Calculated properties

Calculations on perovskite potassium magnesium fluoride [Pm-3m, no. 221] with r2SCAN yield a cell volume per atom of 12.5 Å³ per atom. In the lab, it shows a volume of 12.67 Å³/atom (diffraction).

With PBE, we obtain for N on the C site (N_C) (site 2 of 2) in 4H-silicon carbide [P63mc, no. 186] (sublattice concentration 1/16) (remark: doubtful) a M_tot per cell of 0.172 Bohr magnetons and a largest atomic spin magnetic moment of 0.010 Bohr magnetons.